SnPtInLi [F$\bar{4}$3m] by GGA-PBEsol (remark: without LO-TO splitting) → highest phonon wavenumber at q = 0 (without LO–TO splitting) 279 1/cm
Cd$_2$SSe [P3m1] by Stillinger-Weber (force field) → second-order elastic constant C$_{44}$ 33.44 GPa, isotropic Poisson ratio (VRH) 0.240, longitudinal sound velocity v$_l$ (polycrystalline) 4.448 km/s, S-wave velocity of the polycrystalline material 2.602 km/s, Debye temperature from elastic wave velocities 289.1 K
pyrite-type PdS2 [Pa-3] by PET-MAD-S 1.6 (machine-learned potential) → cell volume per atom 17.4 Å3/atom; vs lab value: PdS2 (Pbca): volume 18.99 Å³/atom (diffraction)
baddeleyite TiO$_2$ by GGA-PBE → cell volume per atom 10.0 Å3/atom; vs lab value: volume 8.68 Å³/atom (diffraction)
BaS$_2$ [Cmce] by PBEsol+D3(BJ) → theoretical E$_{gap}$ 1.78 eV; vs lab value: BaS2 (C2/c): band gap 2.7 eV (film, 295 K, optical transmission)
zinc blende BeTe by GGA-PBEsol → mass density 5.133 g/cm³, average nearest-neighbor distance 2.430 Å, unit-cell parameter a 5.612 Å, mean distance d$_{avg}$ of the 4 nearest atoms from the Be site 2.430 Å; vs lab value: density 5.09 g/cm³ (zincblende, calculated density), a = 5.626 Å (sphalerite, 298 K)
AgSbBr4 [P2/m], at 1 GPa by DFT-LDA → theoretical E$_g$ (direct) 1.107 eV
SnSi4C5 [Cm] by GFN1-xTB (tight binding) → average electron effective mass 0.43 m0
Al$_3$AsBi$_2$ [P3m1] by r2SCAN meta-GGA → lowest Γ-point phonon frequency excluding acoustic modes (imaginary reported as negative) 34.80 1/cm
Ni$_6$Pd [R$\bar{3}$], applied [1$\bar{1}$00]–[0001] shear of +2.25% by GGA-PBE → density of states within about 0.2 eV of the Fermi energy 1.711 states/eV per atom, spin polarization near the Fermi level -80.00 %, maximum atom-resolved spin moment 0.688 μ_B, strain energy 1.295 meV/atom, σ$_{shear}$ 1.573 GPa
WMo3S6Se2 [Cm], +4.5% biaxial strain in the (100) plane by PBE+D3(BJ) (remark: doubtful: the gap is so narrow that the bands may be inverted) → directionally averaged hole effective mass (harmonic mean) 0.611 m0
Ca3Hg2 [P4/mbm] by GGA-PBE → unit-cell parameter a 8.546 Å, unit-cell edge length c 4.231 Å, mass density 5.604 g/cm³, average nearest-neighbor distance 3.251 Å; vs lab value: a = 8.476, c = 4.197 Å (U3Si2 type)
Ti$_3$Sr$_2$BaO$_9$ [Cmmm] by GGA-PBE → cell volume per atom 12.5 Å3/atom
1T-PtSe$_2$ [P$\bar{3}$m1] by r2SCAN+rVV10 → mass density 9.188 g/cm³, average nearest-neighbor distance 2.517 Å, unit-cell parameter a 3.734 Å, unit-cell edge length c 5.285 Å, mean distance d$_{avg}$ of the 3 nearest atoms from the Se site 2.517 Å; vs lab value: density 9.53 g/cm³, a = 3.73, c = 5.07 Å (CdI2 type, X-ray diffraction)
SnHf$_3$ [Fm$\bar{3}$m] by r2SCAN meta-GGA → theoretical E$_{gap}$ 0.00 eV
SnGeS2 [Cm] by GW (G0W0 from LDA) (remark: doubtful: the step to a band edge, which was taken from another method's bands, may not hold here) → theoretical E$_{gap}$ 0.00 eV
orthorhombic ZnSiN2 [Pna21], -3% uniaxial strain along [001], other dimensions held by HSE06 hybrid DFT → theoretical E$_{gap}$ 5.10 eV
InSb$_3$Se$_6$ [R3m] by PBE+D3(BJ) → mass density 6.110 g/cm³, average nearest-neighbor distance 2.803 Å, unit-cell parameter a 4.019 Å, unit-cell edge length c 55.61 Å, mean distance between the Se site and its first-shell neighbors 2.866 Å
Sn$_2$ScKO$_6$ [P4/mmm] by GGA-PBE → mass density 5.254 g/cm³, average nearest-neighbor distance 2.174 Å, unit-cell parameter a 4.029 Å, unit-cell edge length c 8.128 Å, mean distance d$_{avg}$ of the 6 nearest atoms from the Sn site 2.044 Å
CoFeGeSi [P2$_1$] by GGA-PBE (remark: doubtful) → density of states within about 0.2 eV of the Fermi energy 0.351 states/eV per atom, spin polarization near the Fermi level -46.16 %
Ti$_3$HfBe$_4$Si$_4$ [P2/m], applied [010]–[001] shear of +3% by GGA-PBEsol → density of states within about 0.4 eV of the Fermi energy 0.276 states/eV per atom, strain energy 4.784 meV/atom, σ$_{shear}$ 3.992 GPa
Li3Os3PdO8 [R-3m] by r2SCAN meta-GGA → ΔH$_f$ -1.04 eV/atom
NbTaFe$_2$O$_8$ [Imm2] by PET-OMat-S (machine-learned potential) (remark: not the ground state; without LO-TO splitting) → highest phonon wavenumber at q = 0 (without LO–TO splitting) 805 1/cm
TlCsBr$_3$ [Fm$\bar{3}$m] by r2SCAN meta-GGA → average electron effective mass 0.23 m0